Computed values

At the MGGAC level, Nb2MoO8 [No. 35] shows a harmonic mean of the directional hole effective masses of 2.251 m_e.
According to GGA-PBEsol, Ti4CoCu3 [No. 25] has a N(E) within ~0.2 eV of E_F of 0.779 states/eV per atom.
At the HSE level, AuZn2Pb [No. 123] shows a calculated VBM–CBM gap of 0.00 eV.
According to GGA-PBEsol, Ba2AgAuIn [No. 44] (+2.4% strain applied along the [010] axis) has a calculated VBM–CBM gap of 0.00 eV.
At the r²SCAN level, Zr8C4O [No. 115] (+1% biaxial strain parallel to (001)) shows a lattice strain perpendicular to the (001) planes of -0.660 %.
At the GGA-PBEsol level, Fe6GaAl5 [No. 65] (ferromagnetically ordered) shows a magnetic moment per atom of 0.34 Bohr magnetons per atom.
According to r²SCAN+SOC, Cu5Zn4In [No. 123] (-1.6% strain applied along the [110] axis) has a calculated VBM–CBM gap of 0.00 eV.
At the HSE level, BeHg3Se2Te2 [No. 25] shows a calculated VBM–CBM gap of 0.26 eV.
At the rVV10 level, C8H32B6CrO2 [No. 14] (under 1.5 GPa pressure) (remark: not the ground state; doubtful: the cells may be in different spin or electronic states, so their differences needn't come from the stated change; without LO-TO splitting) shows a maximum zone-center phonon frequency (no LO-TO splitting) of 3075 cm^-1.
According to GGA-PBEsol, HfPdCuIn [No. 216] (remark: without LO-TO splitting) has a maximum zone-center phonon frequency (no LO-TO splitting) of 163 cm^-1.
At the AM05 level, Os4Ni5 [No. 139] shows a N(E) within ~0.2 eV of E_F of 1.229 states/eV per atom.
At the rVV10 level, C2I4O2Pt2 [No. 15] (+0.8% biaxial strain parallel to (010)) shows a calculated minimum vertical band gap of 1.446 eV.
At the GGA-PBEsol level, Ti2Nb3Ru5 [No. 123] shows a K_0 of 247 GPa.
At the MEAM (force field) level, Cr3Si-type V3Pt (-3% strain along [111], no Poisson relaxation) shows a strain energy of 11.42 meV per atom and a σ_uniaxial (tensile > 0) of -8.947 GPa.
At the PET-MAD-S 1.6+D3(BJ) (machine-learned potential) level, Li4In2Al2Se3S5 [No. 1] shows a VRH shear modulus G of 20.56 GPa, a Hill-averaged Young's modulus of 53.18 GPa, a polycrystalline Poisson's ratio ν (Hill average) of 0.293, a polycrystalline longitudinal sound velocity of 4.590 km/s, a polycrystalline transverse sound velocity of 2.483 km/s and an elastic-constant Debye temperature T_D of 294.2 K.
At the r²SCAN level, kesterite CZGeS [No. 82] shows a calculated VBM–CBM gap of 1.02 eV. Measurements on Cu2ZnGeS4 (I-4) find a band gap of 2.25 eV (single crystal, spectroscopic ellipsometry at room temperature).
At the MACE-MPA-0 (machine-learned potential) level, ScRh4In3 [No. 166] shows a min. optical phonon freq. at Γ (imag. as negative) of 86.09 cm^-1.
At the GGA-PBEsol level, Ag2ClI [No. 156] (+1% strain applied along the [11-20] axis) (remark: doubtful) shows a direction-averaged optical dielectric constant of 4.977 and a direction-averaged n(0) of 2.231.
According to r²SCAN, CoCu3 [Pm-3m] (spins up-up-down-down) (remark: doubtful) has a relative energy vs. the run started with all spins parallel of -8.519 meV per Co atom.
At the TASK level, HgGaBr4 [No. 2] shows a harmonic mean of the directional hole effective masses of 1.800 m_e.
At the PBE0+SOC level, Li2SiSeO6 [R3] shows a min. optical phonon freq. at Γ (imag. as negative) of 273.3 cm^-1.
According to GGA-PBEsol, Zr2CrAg [P4/mmm] has a volume of 17.9 A^3/atom.
At the HSE level, LaVO4 (lanthanum orthovanadate) [No. 88] shows a volume of 13.4 A^3/atom. Experimentally, LaVO4 (P21/c) has a volume of 13.90 Å³/atom (293 K, diffraction).
At the HSE level, In2Ga2Te3S [No. 65] (remark: doubtful: it includes the strain energy of another functional's geometry) shows a ΔE relative to the Fmm2 configuration of 1.099 meV per atom.
According to BEEF-vdW, Cs2MnF5 [No. 123] (+1.5% biaxial strain parallel to (001)) (remark: not the ground state) has a largest on-site spin moment of 3.673 Bohr magnetons, a magnetocrystalline anisotropy K per atom (K > 0 for an easy axis) of 0.123 meV per atom, a uniaxial magnetocrystalline anisotropy constant K_u (positive for easy axis) of 0.913 MJ/m³ and an atomic orbital magnetic moment (most magnetic element) of -0.031 Bohr magnetons.
At the SevenNet-0 (machine-learned potential) level, Cd5Zn2Se2Te5 [No. 160] (remark: without LO-TO splitting) shows a maximum zone-center phonon frequency (no LO-TO splitting) of 176 cm^-1.
According to BLYP, MgZn4Se4Te [Imm2] has an electron effective mass of 0.11 m_e.
At the M06-SX level, C5FeO5 [No. 15] (under 6 GPa pressure) shows a calculated VBM–CBM gap of 5.04 eV.
At the GGA-PBEsol level, Cr3B4 [No. 71] shows a N(E) within ~0.2 eV of E_F of 0.641 states/eV per atom.
At the DFT-LDA level, MnPSiO [No. 26] shows a N(E) within ~0.2 eV of E_F of 0.360 states/eV per atom, a spin polarisation near the Fermi level of -37.98 % and a largest on-site spin moment of 3.369 Bohr magnetons.
At the rMS-RPBEl level, Ba2Y2Sn2O [No. 139] shows a volume of 31.0 A^3/atom.
At the PET-OMAD-S (machine-learned potential) level, YPd2Zn [P63/mmc] shows a VRH shear modulus G of 38.96 GPa, a Hill-averaged Young's modulus of 104.3 GPa, a total-energy difference E − E_Pmma of -119.5 meV per atom, a polycrystalline Poisson's ratio ν (Hill average) of 0.338, a polycrystalline longitudinal sound velocity of 4.347 km/s and a polycrystalline transverse sound velocity of 2.149 km/s.